Simulation summary

PBE+D3(BJ) run on 1T-SnSSe finished: calculated E_g = 0.74 eV; vs observed: SnSSe (alloy, P-3m1): band gap = 1.59 eV (nanostructure, diffuse reflectance)
DFT (PBEsol) run on SrZn13 in #226 finished: cell length a = 12.02 Å, mass density = 7.177 g/cm3, average nearest-neighbor distance ⟨d_NN⟩ = 2.590 Å, min. Zn–1NN distance = 2.514 Å, first-shell Zn bond distance (max.) = 2.885 Å; vs observed: a = 12.22 Å (NaZn13 type (D2_3))
DFT (PBEsol) run on Sb2GaPAs2 in #44, constrained to the In2GaPAs2 lattice finished: calculated E_g = 0.00 eV
DFT (PBE) run on In4TeS3, sheet, +2% biaxial strain in its plane finished: average nearest-neighbor distance ⟨d_NN⟩ = 2.614 Å, vertical height h between the lowest and highest atoms = 3.442 Å, min. S–1NN distance = 2.558 Å, first-shell S bond distance (max.) = 2.606 Å
DFT (PBEsol) run on Y2Hf2O5Se2 in #139, at a pressure of 4 GPa finished: volume per atom = 16.3 Å^3/atom
DFT (PBEsol) run on CuAsF4 in Cmmm, at 12 GPa finished: net magnetization = 0.04 Bohr magnetons per atom
DFT (r2SCAN) run on La2GeSiO7 in #8 finished: static ε_r = 11.3
DFT (PBEsol) run on Mn2PtPd5 in P4/mmm, +1.6% biaxial strain in the (110) plane finished: volume per atom = 14.6 Å^3/atom
GFN1-xTB (tight binding) run on Ti4TaC5 in #166 finished: volume per atom = 9.3 Å^3/atom
PBE0@PBE run on ordered Cd0.5Zn0.5S in #115 finished: calculated E_g = 3.13 eV
SevenNet-l3i5 (machine-learned potential) run on InAuO in #123 finished: minimum optical phonon frequency ω_min at the Γ point (imaginary modes negative) = -73.75 1/cm
r2SCAN+rVV10 run on VMnP2S6 in #5 finished: maximum spin magnetic moment on a single atom = 4.295 μ_B
DFT (PBE) run on cubic lanthanum(III) oxide in #206 finished: electron effective mass = 0.67 m_e
DFT (LDA) run on MgZn2S2Se in #156 finished: calculated E_g = 1.43 eV
r2SCAN+D4 run on rock salt silver(I) chloride in #225 finished: mean electronic dielectric constant ε_∞ = 4.575; vs observed: electronic permittivity = 4
HSE06@PBE run on Al3PAs2 in #156, (11-20) biaxial strain, ε_∥ = +1.5%, ε_⊥ = 0 finished: calculated E_g = 2.02 eV
DFT (PBE) run on V3Cu3C in #227 finished: volume per atom = 11.9 Å^3/atom
DFT (LDA) run on Cd2Mn2SeTe3 in Cm finished: maximum spin magnetic moment on a single atom = 4.720 μ_B
DFT (PBEsol) run on ordered Cd0.25Zn0.75Te in #8, -1.5% biaxial strain parallel to (001) finished: directional harmonic mean hole mass ⟨1/m_h*⟩⁻¹ = 0.182 m_e, E(ε) − E(0) = 3.239 meV/atom, mean in-plane stress σ_∥ (positive = tensile) = -1.111 GPa
PET-OMat-S+D3(BJ) (machine-learned potential) run on Cd2AsCl in #160 finished: E_form = -0.39 eV per atom
DFT (LDA) run on NbVWS8 in Cm, at 1 GPa finished: D(E) averaged from about 0.4 eV below to about 0.4 eV above E_F = 0.307 states/eV per atom
DFT (PBEsol) run on marcasite ruthenium diphosphide, at a pressure of 8 GPa finished: volume per atom = 13.8 Å^3/atom; vs observed: RuP2 (Pnnm) at ambient pressure: volume = 14.42 Å³/atom (diffraction)
DFT (PBEsol) run on Cu5ZnP2BiAs in Amm2 finished: E_form = 0.14 eV per atom
DFT (PBEsol) run on K2OsCl4Br2 in #44, at a pressure of 1.5 GPa finished: cell length a = 6.879 Å, unit-cell parameter b = 9.539 Å, unit cell dimension c = 6.834 Å, mass density = 4.222 g/cm3, average nearest-neighbor distance ⟨d_NN⟩ = 2.589 Å, min. Os–1NN distance = 2.316 Å